DFT results

Task: estimate the r2SCAN result for TiMgO$_{2}$ [R$\bar{3}$m, #166].
Answer: density ρ 4.53 g/cm³, formation energy ΔE$_{cp}$ relative to the most competing phases 172 meV atom⁻¹, atomization energy per atom 5.74 eV per atom and N(E$_{F}$) 0.21 per eV per atom

Q: What does r2SCAN give for Ni4Si3 [I-43d]?
A: The shear modulus G is 18 GPa and the E-modulus is 51 GPa.

Task: estimate the r2SCAN+U result for Cu3MgGe4O12 [Pmma].
Answer: volume per atom 11.9 A^3/atom

Q: What does r2SCAN+rVV10 give for AlNiAsSe [Pca2$_{1}$, #29]?
A: The density ρ is 4.89 g/cm³, the formation energy ΔE$_{cp}$ relative to the most competing phases is 314 meV atom⁻¹, the atomization energy per atom is 3.94 eV per atom and the N(E$_{F}$) is 0.21 per eV per atom.

Task: estimate the a test of r2SCAN's magnetic order (no splitting calculated) result for GeTcO$_{4}$ [P2/c, #13] (remark: not an altermagnet).
Answer: HSE06 mean altermagnetic band splitting 0.000 eV

Task: estimate the r2SCAN result for Cr$_{2}$SrAs$_{2}$ [P$\bar{3}$m1, #164].
Answer: largest atomic magnetic moment 3.52 μ_B, J$_{s}$ 0.00 T, abs(P(E$_{F}$)) 0.00 % and energetic preference for ferromagnetism over the lowest-lying alternative ordering -5.1 meV per magnetic atom
Measurements on Cr2SrAs2 (I4/mmm) find an ordered moment of 1.9 μB (polycrystal, for Cr, 12 K, neutron powder diffraction).

Q: What does r2SCAN+rVV10 give for GeS$_{4}$ [Fdd2, #43]?
A: The ΔE$_{f}$ is -0.21 eV per atom.

Task: estimate the r2SCAN+rVV10 result for YC3N5 [Cm].
Answer: calculated direct gap E$_{g}$^dir 3.03 eV

Q: What does r2SCAN give for AlSi$_{4}$C$_{4}$N [P3m1, #156]?
A: The total magnetic moment per atom is 0.00 Bohr magnetons per atom.

Task: estimate the PBE0 result for LaRb$_{3}$F$_{6}$ [P2$_{1}$/c, #14].
Answer: calculated direct gap E$_{g}$^dir 8.76 eV, density ρ 3.71 g/cm³ and formation energy ΔE$_{cp}$ relative to the most competing phases 17 meV atom⁻¹

Task: estimate the r2SCAN result for ThPt$_{2}$O$_{4}$ [I4$_{1}$/a, #88].
Answer: volume per atom 13.0 A^3/atom

Q: What does r2SCAN give for NbTiBa$_{2}$O$_{6}$ [I4$_{1}$/amd, #141]?
A: The density ρ is 6.39 g/cm³, the formation energy ΔE$_{cp}$ relative to the most competing phases is 6 meV atom⁻¹, the atomization energy per atom is 6.50 eV per atom and the N(E$_{F}$) is 0.22 per eV per atom.